| Compound | Space group | Functional | Result | lab value |
|---|---|---|---|---|
| CrWO4 | C2/m | r²SCAN | theoretical minimum vertical gap between the valence and conduction bands 1.10 eV | - |
| Mg2H2O | P-3m1 | HSE | theoretical minimum vertical gap between the valence and conduction bands 5.96 eV | - |
| AgCl3 | C2 | GGA-PBE | theoretical minimum vertical gap between the valence and conduction bands 1.31 eV | - |
| PCl3 | Pnma | HSE | theoretical minimum vertical gap between the valence and conduction bands 4.96 eV | - |
| Rb2Zn3S4 | Ibam | HSE | theoretical minimum vertical gap between the valence and conduction bands 3.92 eV | - |
| Li2SnSiS4 | I-42m | r2SCAN+rVV10 | theoretical minimum vertical gap between the valence and conduction bands 2.16 eV | - |
| NaSr2GdTe4 | R-3m | r²SCAN | theoretical minimum vertical gap between the valence and conduction bands 0.61 eV | - |
| CsLuO2 | R-3m | r2SCANh | theoretical minimum vertical gap between the valence and conduction bands 3.89 eV; crystallographic density Dx 8.01 g cm⁻³ | CsLuO2 (phase not stated): density 7.8 g/cm³ |
| In3GaBr4 | Cmcm | HSE | theoretical minimum vertical gap between the valence and conduction bands 1.60 eV | - |
| LiTl2LuF6 | Fm-3m | HSE | theoretical minimum vertical gap between the valence and conduction bands 5.61 eV; theoretical E_gap with SO coupling 5.39 eV; crystallographic density Dx 7.40 g cm⁻³; energy above the lowest-energy combination of other phases 36 meV/atom | - |
| brownmillerite Sr2Fe2O5 | Ima2 | r2SCAN+U | theoretical minimum vertical gap between the valence and conduction bands 2.31 eV | Sr2Fe2O5 (Ima2): band gap 2.0 eV (film, optical transmission edge) |
| CuMoO4-III | P-1 | HSE | theoretical minimum vertical gap between the valence and conduction bands 3.37 eV | - |
| BaPb2I6 | P-6m2 | HSE06+D3 | theoretical minimum vertical gap between the valence and conduction bands 3.03 eV; crystallographic density Dx 5.47 g cm⁻³; energy above the lowest-energy combination of other phases 92 meV/atom | - |
| alpha-Li2O | - | r2SCAN0 | theoretical minimum vertical gap between the valence and conduction bands 8.54 eV; crystallographic density Dx 2.12 g cm⁻³; energy above the lowest-energy combination of other phases -758 meV/atom | density 2010 kg/m³ (298 K, theoretical density) |
| CsTl2GaF6 | P2_1/c | HSE | theoretical minimum vertical gap between the valence and conduction bands 5.75 eV; crystallographic density Dx 5.93 g cm⁻³; energy above the lowest-energy combination of other phases 18 meV/atom | - |
| Cs3NiO2(O2) | P-1 | r2SCAN+U | theoretical minimum vertical gap between the valence and conduction bands 0.11 eV | - |